Calculated properties

Compound, Space group, Case, measured, Functional, Remark, Result
HfSiC2, P3m1, -, -, HSEsol, -, computed VBM–CBM gap 1.20 eV
BiSbTe3, -, "freestanding sheet, +1.5% biaxial strain in its plane", -, DFT (PBEsol), -, hole eff. mass (directional harmonic avg.) 0.578 mₑ
wurtzite CdS, P63mc, -, volume 25.12 Å³/atom (diffraction), DFT (PBEsol), -, volume 24.7 Å3/atom
WMoS3Se, Cm, -3% biaxial strain in the (100) plane, -, PBE+D3(BJ), -, hole eff. mass (directional harmonic avg.) 0.950 mₑ; strain energy per atom 30.02 meV per atom; average of the two in-plane principal stresses (tension taken as positive) -9.252 GPa
Ge2Sb2Te5, Cm, -, "Ge2Sb2Te5 (layered tetradymite-like, P-3m1): formation enthalpy -96.16 kJ/mol, or -0.1107 eV/atom (298 K, silver-saturated, extrapolated from 455-505 K, EMF of galvanic cells)", DFT (r2SCAN), -, heat of formation -0.04 eV per atom
GeSc2Se2Te2, Imm2, "-3% biaxial strain in the (001) plane, other dimensions held", -, DFT (r2SCAN), -, computed VBM–CBM gap 0.15 eV
TiTaC2, P4/mmm, -, -, DFT (r2SCAN), -, volume 10.7 Å3/atom
ordered Cd0.5Zn0.5S, P-4m2, -, -, SevenNet-0 (machine-learned potential), -, heat of formation -0.71 eV per atom
CrTi2VC4, C2/m, -0.8% biaxial strain in the (100) plane, -, DFT (PBEsol), -, density of states N(E) averaged over approximately E_F ± 0.2 eV 0.436 states/eV per atom; strain energy per atom 2.257 meV per atom; average of the two in-plane principal stresses (tension taken as positive) -5.085 GPa
Sn2Bi2Te5, Cm, -, -, DFT (PBE), doubtful: it includes the strain energy of another functional's geometry, heat of formation -0.20 eV per atom
NbWCO, P3m1, -, -, DFT (PBE), -, density ρ 9.832 g cm⁻³; nearest-neighbor distance averaged over all atoms 2.038 Å; lattice parameter a 3.045 Å; c-axis length 6.409 Å; ⟨d⟩ from the Nb site to its 4 NNs 2.136 Å
HfSiGe2O8, P-1, -, -, MACE-MPA-0 (machine-learned potential), -, bulk modulus B_0 217 GPa